DFT results

Task: estimate the HSE06 result for orthorhombic MnCo2B4 (Immm, no. 71) (remark: doubtful).
Answer: volume 7.7 Å³ per atom

Q: What does vdW-DF3-opt1 give for tetragonal ZrS (zirconium monosulfide) (P4/nmm, no. 129) (+2% uniaxial strain along [100])?
A: The volume is 17.7 Å³ per atom.
In experiments on unstrained ZrS (P4/nmm), the volume is 19.88 Å³/atom (diffraction).

Q: What does GAM give for rhombohedral BaCuZnAl (R3m, no. 160)?
A: The volume is 24.9 Å³ per atom.

Q: What does PBEsol give for AgAlO2 (Pna21) (-1% biaxial strain in the (001) plane)?
A: The volume is 12.4 Å³ per atom.
In the lab, unstrained AgAlO2 (Pna21) shows a volume of 12.73 Å³/atom (diffraction).

Task: estimate the PET-OMat-S+D3(BJ) (machine-learned potential) result for trippkeite (copper(II) metaarsenite) (-1.5% biaxial strain in the (110) plane).
Answer: volume 14.8 Å³ per atom
As measured, unstrained CuAs2O4 (P42/mbc) has a volume of 14.69 Å³/atom (diffraction).

Q: What does HSE06 give for monoclinic MnFe6 (C2/m, no. 12) (+2% uniaxial strain along [010]) (remark: not the ground state; doubtful: it relaxed to a cell whose proportions differ from the given one's by over 8%)?
A: The volume is 13.5 Å³ per atom.

Task: estimate the LDA result for monoclinic Cu2ZrS3 (P2_1/m, no. 11) (remark: doubtful: it relaxed to a cell whose proportions differ from the given one's by over 8%).
Answer: volume 17.4 Å³ per atom

Task: estimate the PET-OMAD-S (machine-learned potential) result for In5AlN6 (P3m1).
Answer: volume 14.7 Å³ per atom

Task: estimate the optB88-vdW result for cubic CoAg3 (Pm-3m, no. 221).
Answer: volume 16.3 Å³ per atom

Task: estimate the r2SCAN result for Sc3VIr4 (R-3m).
Answer: volume 16.1 Å³ per atom

Task: estimate the r2SCAN result for cubic Hf3Pt (Pm-3n, no. 223).
Answer: volume 19.3 Å³ per atom

Q: What does r2SCAN give for rhombohedral Y6WO12 (R-3, no. 148) (-1% uniaxial strain along [0001])?
A: The volume is 13.5 Å³ per atom.
As measured, unstrained Y6WO12 (R-3) has a volume of 13.45 Å³/atom (diffraction).

Q: What does PET-MAD-S 1.6 (machine-learned potential) give for tetragonal Ba2Pt2Pd2Sb3 (I-4m2, no. 119)?
A: The volume is 25.6 Å³ per atom.

Q: What does HSE06 give for orthorhombic ordered Mg0.25Zn0.75S0.25Te0.75 (Amm2, no. 38) (+2% uniaxial strain along [100])?
A: The volume is 27.9 Å³ per atom.

Q: What does r2SCAN give for orthorhombic SrLuCuS2Se (Cmcm, no. 63)?
A: The volume is 22.4 Å³ per atom.

Task: estimate the SOGGA result for NiAgCu2 (P2/m) (+1% biaxial strain in the (100) plane).
Answer: volume 12.5 Å³ per atom

Task: estimate the r2SCAN result for RbYIn2Cl6 (R3) (remark: doubtful: it relaxed to a cell whose proportions differ from the given one's by over 8%).
Answer: volume 33.8 Å³ per atom

Q: What does PBEsol give for orthorhombic V4Ru8Ga3Si (Pmmm, no. 47)?
A: The volume is 13.1 Å³ per atom.

Q: What does r2SCAN give for Pd (Fm-3m)?
A: The volume is 15.1 Å³ per atom.
Measurements on it find a volume of 14.71 Å³/atom (diffraction).

Task: estimate the r2SCAN result for monoclinic NbRu3O8 (C2/m, no. 12).
Answer: volume 10.8 Å³ per atom

Task: estimate the PBEsol result for tetragonal Co4Rh (I4/m, no. 87) (at 16 GPa).
Answer: volume 10.5 Å³ per atom

Q: What does PET-OMat-S (machine-learned potential) give for trigonal In4Al2NAs5 (P3m1, no. 156)?
A: The volume is 25.1 Å³ per atom.

Q: What does SevenNet-0 (machine-learned potential) give for tetragonal ordered MnAl0.5In0.5 (P4/mmm, no. 123)?
A: The volume is 15.7 Å³ per atom.

Task: estimate the r2SCAN result for orthorhombic TlInCdGeS4 (I222, no. 23).
Answer: volume 24.9 Å³ per atom

Task: estimate the MACE-MPA-0 (machine-learned potential) result for Cs2WBr6 (Fm-3m).
Answer: volume 37.8 Å³ per atom
When it is measured, the volume is 34.34 Å³/atom (diffraction).

Q: What does r2SCAN give for tetragonal La2Ru4GeSb3 (P-4m2, no. 115)?
A: The volume is 21.0 Å³ per atom.

Task: estimate the HSE06 result for Rh2NiAg3 (C2/m).
Answer: volume 15.4 Å³ per atom

Task: estimate the PET-OMAD-S (machine-learned potential) result for cubic CoPSe (cobalt phosphoselenide) (P2_13, no. 198).
Answer: volume 14.0 Å³ per atom

Task: estimate the r2SCAN result for tetragonal CdSn4S2Te3 (I4/mmm, no. 139).
Answer: volume 28.9 Å³ per atom

Task: estimate the PET-OMat-S (machine-learned potential) result for cubic Mg2GeSe4 (Fd-3m, no. 227) (+0.75% biaxial strain in the (001) plane).
Answer: volume 24.0 Å³ per atom

Task: estimate the PBEsol result for orthorhombic AlB3N2P2 (Pmm2, no. 25).
Answer: volume 11.7 Å³ per atom

Q: What does PBEsol give for Nb3CrAl2B2 (P3m1)?
A: The volume is 14.1 Å³ per atom.